tetragonal intermetallic Cu3In in I4/mmm, #139
functional: DFT (r2SCAN)
remark: without LO-TO splitting
top optical phonon: 211 cm-1

hexagonal intermetallic HfCu2 in P6/mmm, #191, +2.25% biaxial strain parallel to (0001), zero out-of-plane strain
functional: DFT (r2SCAN)
remark: without LO-TO splitting
top optical phonon: 215 cm-1

trigonal barium strontium sulfide (Ba2SrS3) in P-3m1, #164
functional: rev-vdW-DF2
remark: without LO-TO splitting
top optical phonon: 248 cm-1

cubic intermetallic HfRhCo4 in F-43m, #216, lattice fixed to that of NbRhCo4
functional: DFT (PBEsol)
remark: without LO-TO splitting
top optical phonon: 390 cm-1

SrLaAg2Ga2 in P-3m1
functional: DFT (PBEsol)
remark: without LO-TO splitting
top optical phonon: 161 cm-1

NbAs2 in C2/m, +3% biaxial strain in the (100) plane, other dimensions held
functional: DFT (r2SCAN)
remark: without LO-TO splitting
top optical phonon: 265 cm-1
experimental value: unstrained NbAs2 (monoclinic, C2/m): highest zone-centre phonon = 300 cm⁻¹ (single crystal, 10 K, polarized Raman scattering)

monoclinic La4CSeS2 in P2/m, #10
functional: DFT (PBEsol)
remark: without LO-TO splitting
top optical phonon: 327 cm-1

orthorhombic intermetallic Hf4LiCu in Cmmm, #65
functional: PET-OMat-S (machine-learned potential)
remark: without LO-TO splitting
top optical phonon: 409 cm-1

hexagonal intermetallic Cu5Ag in P-6m2, #187
functional: PET-OMAD-S (machine-learned potential)
remark: without LO-TO splitting
top optical phonon: 249 cm-1

orthorhombic niobium boride (NbB4) in Immm, #71, lattice fixed to that of CrB4
functional: hybrid DFT (HSE06)
remark: without LO-TO splitting
top optical phonon: 1144 cm-1

rhombohedral intermetallic Nb4Pt in R-3m, #166
functional: PET-OMat-S (machine-learned potential)
remark: without LO-TO splitting
top optical phonon: 218 cm-1

cubic Fe3Al (triiron aluminide) in Fm-3m, #225
functional: hybrid DFT (HSE06)
remark: without LO-TO splitting
top optical phonon: 295 cm-1